First-principles data

compound; space group; case; method; remark; result; observed
trigonal Ga3AsSb2; #156; point defect Te(As), 1 in 4; revPBE; -; electronic DOS in a window of about ±0.4 eV centered on the Fermi energy 0.128 states/eV per atom; -
rock-salt TiC; #225; -; DFT-PBE; -; volume per atom 10.2 A^3/atom; volume 10.13 Å³/atom (diffraction)
monoclinic BiSbSeTe2; #11; -; r2SCAN+D3(BJ); -; mean interlayer d-spacing 10.22 Å; -
hexagonal indium telluride InTe; #194; 2D form, 1 layer; PBE+D3(BJ); -; formation energy -0.19 eV atom⁻¹; -
TiO2(B); C2/m; (001) surface, 12.7 Å film; PET-MAD-S 1.6+D3(BJ) (machine-learned potential); -; specific surface energy 0.77 J m-2; TiO2 (rutile, P42/mnm): mean surface energy 2.2 J/m² (calorimetry)
tetragonal W3Ge2Si4; #139; -; PET-OMat-S (machine-learned potential); -; bulk elastic modulus 197 GPa; -
hexagonal lutetium telluride LuTe; #194; point defect I(Te), 25% I; DFT-PBEsol; -; electronic DOS in a window of about ±0.4 eV centered on the Fermi energy 0.616 states/eV per atom; -
1T-HfS2; P-3m1; sheet, 1 layer; vdW-DF-cx; -; electron affinity (EA) 5.26 eV; -
trigonal ordered Sc0.5Ga0.5N (11-20); #156; 8.4 Å film; PW91; doubtful: it includes the strain energy of another functional's geometry; specific surface energy 1.55 J m-2; -
tetragonal PtCdPb intermetallic; #129; (100) surface plane, 14.2 Å film; PW91; doubtful: the k-mesh, or the interpolation on it, may be too coarse; DOS(EF) 0.480 states/eV per atom; -
orthorhombic Cu2Zn intermetallic; #63; -; DFT-PBEsol; -; formation energy -0.09 eV atom⁻¹; -
Co6PdPtSi8; R3; -; SevenNet-0 (machine-learned potential); -; formation energy -0.55 eV atom⁻¹; -
cubic cadmium tantalum oxide Cd2Ta2O7; #227; point defect V(Ta)[0], 44-atom cell; DFT-PBEsol; -; "theoretical largest energy gap near the Fermi level 1.934 eV; theoretical gap between the highest occupied and lowest unoccupied levels 0.000 eV"; undoped Cd2Ta2O7 (Fd-3m): band gap 3.35 eV
rock-salt ZrC; #225; point defect Y(Zr), 1 in 16; DFT-PBEsol; -; "length of lattice vector a 4.682 Å; average bond length at the dopant site (6 nearest neighbors) 2.401 Å; relative variation of the volume per atom 1.187 %"; -
monoclinic magnesium cadmium zinc oxide MgCdZn4O6; #8; point defect V(Zn)[0] (site 1 of 4), 36-atom cell, from the pure elements; PW91; doubtful: it includes the strain energy of another functional's geometry; energy of formation 5.73 eV; -
tetragonal silver indium selenide AgInSe2; #129; -; DFT-PBE; -; electronic DOS in a window of about ±0.4 eV centered on the Fermi energy 0.297 states/eV per atom; -
cubic ordered Cd0.75Zn0.25Te; #215; -; MS2; doubtful: it includes the strain energy of another functional's geometry; formation energy -0.38 eV atom⁻¹; -
Ag; Fm-3m; -; DFT-PBE; -; volume per atom 17.8 A^3/atom; volume 17.06 Å³/atom (diffraction)
orthorhombic titanium vanadium oxide TiVO4; #65; point defect Vac(Ti)[0], under +1% of biaxial strain in the (001) plane ({001} on the underlying tetragonal axes), 24-atom cell, from the pure elements; DFT-PBE; -; energy of formation 7.69 eV; -
monoclinic Ge5SiP6; #8; 2D form, 1 layer; MACE-MPA-0+D3(BJ) (machine-learned potential); -; formation energy 0.09 eV atom⁻¹; -
3R-MoTe2; -; 2D form, 3 layers; HSE06@PBE; doubtful; electron affinity (EA) 3.60 eV; MoTe2 (P63/mmc): electron affinity 4.14 eV (film, 5.6 nm, UPS valence edge combined with the Tauc gap)
tetragonal ordered Sn0.5Ge0.5O2 (001); #88; 10.9 Å film; PBEsol+D3; doubtful: it includes the strain energy of another functional's geometry; specific surface energy 1.08 J m-2; -
chalcopyrite MgSnAs2; #122; point defect Sb(Mg), 1 in 8; DFT-PBEsol; doubtful; "net spin magnetic moment per cell 0.242 μB; maximum local spin moment 0.025 μB"; -
Hf3ZrCN3; R3m; (11-20) surface, 4.9 Å film; DFT-PBE; -; "average distance from each atom to its closest neighbor 2.185 Å; slab thickness between the outermost nuclei 3.305 Å; smallest interatomic separation 2.095 Å"; -